According to r2SCAN, the (114) surface of LaMgSi2 (I41/amd) has a γ$_{surf}$ of 1.0 J m⁻². At the r2SCAN level, the (111) surface of La-Ir-Pd compound La$_{6}$Ir$_{3}$Pd (Amm2) shows a γ$_{surf}$ of 0.8 J m⁻². At the r2SCAN level, the titanium niobium carbide Ti$_{5}$NbC$_{3}$ (C2/m) shows a density ρ of 5.09 g/cc, a decomposition energy (negative if stable) of 61 meV atom⁻¹, an E$_{coh}$ of 6.55 eV atom⁻¹ and a N(E$_{F}$) of 0.72 per eV per atom. At the the study of a defect (r2SCAN+rVV10, against HSE06's band edges) level, a Sb-for-Te substitution in ordered Mg$_{0.75}$Zn$_{0.25}$Te (P-43m) shows an E$_{form}$ (mid-gap Fermi level, growth conditions favoring the defect) of 0.99 eV. According to r2SCAN, the Li-Pd compound LiPd (P-6m2) has a magnetic moment of 0.0 μB per atom. At the r2SCAN level, the aluminum hafnium nitride Al$_{2}$Hf$_{5}$N$_{3}$ (R-3m) shows an average volume per atom of 15 Å^3/atom. According to r2SCAN, Pr3Cu4Si4 (Immm) (remark: 4f moments left out) has a magnetic moment of 0.0 μB per atom. According to r2SCAN+U, Ba$_{8}$Ca$_{7}$HgMo$_{8}$F$_{56}$ (P1) has an incompressibility of 51 GPa. According to r2SCAN+rVV10, the Sc-Pt-In compound ScPtIn (P-62m) has an equilibrium crystal shape (ECS) elongation of 1, a particle flatness (Wulff model) of 1.16, an area fraction of the dominant facet family in the Wulff shape of 41 %, a weighted surface energy of the Wulff shape of 1.57 J m⁻², a nanoparticle formation energy (size 5 nm) of -0.789 eV atom⁻¹ and a Wadell sphericity of the Wulff polyhedron of 0.97. At the r2SCAN level, Al$_{2}$SiTe (I-42d) shows a density ρ of 3.29 g/cc, a decomposition energy (negative if stable) of 37 meV atom⁻¹ and an E$_{coh}$ of 3.73 eV atom⁻¹. At the r2SCAN level, Cu2InO4 (I41/a) shows a magnetic moment of 0.0 μB per atom. According to r2SCAN+rVV10, K$_{2}$C$_{2}$O$_{4}$ (P2$_{1}$/c) has an E$_{f}$ of -1.7 eV atom⁻¹. When K2C2O4 (phase not stated) is measured, the formation enthalpy is -1346 kJ/mol (298 K). According to the study of a defect (r2SCAN, against HSE06's band edges), H in an interstitial position in AgCuHgSnSe$_{4}$ (I-4) has an E$_{form}$ (mid-gap Fermi level, growth conditions favoring the defect) of 1.08 eV. At the HSE06 level, YAlTeO6 (P-31c) shows a computed band gap E$_{g}$ of 5.7 eV. According to HSE06, the calcium zinc nitride CaZn$_{2}$N$_{2}$ (P-3m1) has a computed smallest direct gap of 1.95 eV. In the lab, CaZn2N2 (P-3m1) shows a band gap of 1.9 eV (crystalline CaZn2N2, powder, 300 K, optical absorption). According to r2SCAN, the (10-17) surface of KScO2 (R-3m) has a γ$_{surf}$ of 0.8 J m⁻². According to r2SCAN, the Fe-Ir compound Fe$_{3}$Ir (P6$_{3}$/mmc) has an incompressibility of 186 GPa. At the r2SCAN level, the Nd-Pt compound NdPt (Pnma) shows an E$_{f}$ of -1.3 eV atom⁻¹. Experimentally, NdPt (Pnma) has a formation enthalpy of -208.8 kJ/mol (direct synthesis calorimetry at 1477 K). At the r2SCAN, against HSE06's band edges level, Co in an interstitial position in ZnBeSi$_{2}$N$_{4}$ (I-4) shows a depth of the donor charge transition level from the CBM of 0.46 eV, an acceptor energy level E$_{A}$ measured from the top of the valence band of 4.32 eV and an ionization energy of the deepest defect level, measured from the nearer band edge of 2.11 eV. According to an estimate of Ce³⁺'s light (r2SCAN+U ΔSCF and a learned potential's force constants, scaled to measurement), langasite-type La$_{3}$Ga$_{5}$ZrO$_{14}$ has an estimated Ce³⁺ 5d→4f emission energy of 3.26 eV. At the r2SCAN level, the (110) surface of Hf-Ni-Rh compound Hf$_{4}$NiRh (F-43m) (ISPIN = 1) shows a γ$_{surf}$ of 2.1 J m⁻². At the the study of a defect (r2SCAN+rVV10, against HSE06's band edges) level, interstitial O in In2AlSb3 (I-4m2) shows an E$_{form}$ (mid-gap Fermi level, growth conditions favoring the defect) of 2.90 eV and an interstitial formation energy at mid-gap (elemental reference) of -2.39 eV. At the the study of a defect (r2SCAN, against HSE06's band edges) level, a Pd-for-Sc substitution in scandium gallium oxide Sc$_{3}$Ga$_{5}$O$_{12}$ (Ia-3d) shows an E$_{form}$ (mid-gap Fermi level, growth conditions favoring the defect) of 1.52 eV and an E$_{form}$ (lowest-energy defect site, midgap E$_{F}$, growth conditions favouring the defect) of 1.52 eV. According to r2SCAN, the magnesium titanium nitride Mg$_{4}$TiN$_{4}$ (P-1) has a density ρ of 3.13 g/cc, a decomposition energy (negative if stable) of 34 meV atom⁻¹ and an E$_{coh}$ of 4.58 eV atom⁻¹. According to r2SCAN, the (31-1) surface of Sc2Ta2C3 (C2/m) has a r2SCAN energy change on adsorption of NH$_{3}$ without dissociation of -0.86 eV. At the r2SCAN, with faces that a learned potential relaxed and DFT didn't level, arcanite (K$_{2}$SO$_{4}$) shows an energy of formation of a 5 nm nanocrystal based on surface slabs optimised with an ML potential instead of DFT of -1.998 eV atom⁻¹. According to r2SCAN+rVV10, the neutral B vacancy in Ba$_{3}$(BO$_{3}$)As (P6$_{3}$/mmc) has a vacancy-induced change in total magnetic moment of 0.60 Bohr magnetons. According to r2SCAN, the copper mercury gallium sulfide CuHg$_{2}$GaS$_{4}$ (I-4) has an incompressibility of 70 GPa. According to HSE06, ordered InAs$_{0.25}$P$_{0.75}$ (Amm2) has a computed smallest direct gap of 1.10 eV. According to a learned potential, on slabs that it relaxed and DFT didn't, Hf4N3 (R3m) has a Wulff-averaged surface energy from slabs optimized by a machine learning interatomic potential without DFT relaxation of 2.33 J m⁻², a fractional contribution of the dominant facet family to the Wulff surface area, using MLFF-relaxed rather than DFT-relaxed slabs of 48 %, an equilibrium morphology flatness from MLFF-optimised slabs without DFT re-optimisation of 1, an elongation of the Wulff polyhedron based on surface slabs relaxed by a machine-learned force field instead of DFT of 1.08 and a sphericity of the equilibrium crystal shape from slabs relaxed with a machine-learning potential rather than DFT of 0.93. According to r2SCAN, Mn5Si3-type Y$_{5}$Si$_{3}$(10-12) has a WF of 3.4 eV. Experimentally, Y5Si3 (P63/mcm) has a work function of 3.5 eV. At the RPBE level, the (111) surface of Zr-Rh-Al compound Zr$_{6}$Rh$_{7}$Al$_{16}$ (Fm-3m) (slab: large) shows a H adsorption energy (RPBE) of -1.295 eV.